- AlMo$_6$Ti (Pm$\bar{3}$, cubic), +3% uniaxial strain parallel to [111]: RPBE DOS within ~0.2 eV of E$_F$ 0.744 states/eV per atom, energy relative to the unstrained structure 8.067 meV/atom, uniaxial stress (tension positive) 5.396 GPa
- RuSi2 (Fm-3m): AM05 DOS within ~0.2 eV of E$_F$ 0.730 states/eV per atom, mean magnitude of the group velocity on the Fermi surface 5.756 10⁵ m/s
- Ga$_3$InO$_6$ (R3, rhombohedral), +3% isotropic strain within the (0001) plane: GW (G0W0 from PBE) computed lowest direct bandgap 3.503 eV [lab value: In0.5Ga1.5O3 (alloy, monoclinic beta-Ga2O3 type (dominant), C2/m): band gap 4.55 eV (film)]
- Bi2Sb2P3I3 (Cm), -1% biaxial strain in the (001) plane: PBE+D3(BJ) DOS within ~0.2 eV of E$_F$ 0.311 states/eV per atom, energy relative to the unstrained structure 0.969 meV/atom, direction-averaged in-plane stress σ$_{ip}$ (positive for tension) -0.548 GPa
- Cu5Zn8 (I-43m), +1% biaxial strain in the (001) plane: PET-OMat-S (machine-learned potential) volume 13.6 A^3/atom [lab value: unstrained Cu5Zn8 (I-43m): volume 13.46 Å³/atom (diffraction)]
- CdMg$_2$Se$_4$Sn (P4/mmm, tetragonal): PBEsol DOS within ~0.2 eV of E$_F$ 0.111 states/eV per atom
- CGe$_2$Si$_2$Sn (I$\bar{4}$m2, tetragonal), -1.6% isotropic strain within the (001) plane: rev-vdW-DF2 (remark: doubtful) DOS within ~0.2 eV of E$_F$ 0.309 states/eV per atom
- LaN$_4$Sr$_2$Ta (C2/m, monoclinic): PBE volume 15.9 A^3/atom
- CuGe$_2$Pt (Pnnm, orthorhombic): PET-OMat-S (machine-learned potential) G$_H$ 33.53 GPa, Young's modulus E in the Hill approximation 92.32 GPa
- Lu$_2$NiS$_6$Si (P4/mmm, tetragonal): r2SCAN DOS within ~0.2 eV of E$_F$ 0.348 states/eV per atom
- HfO$_7$Sc$_2$Si (Cm, monoclinic), same cell size and shape as Sc$_2$GeSiO$_7$: HSEsol computed bandgap energy 6.41 eV
- wurtzite GeSi, +2.4% isotropic strain within the (0001) plane: PBEsol lowest q = 0 optical phonon frequency ν$_{opt}$ (minus sign if imaginary) 66.67 cm^-1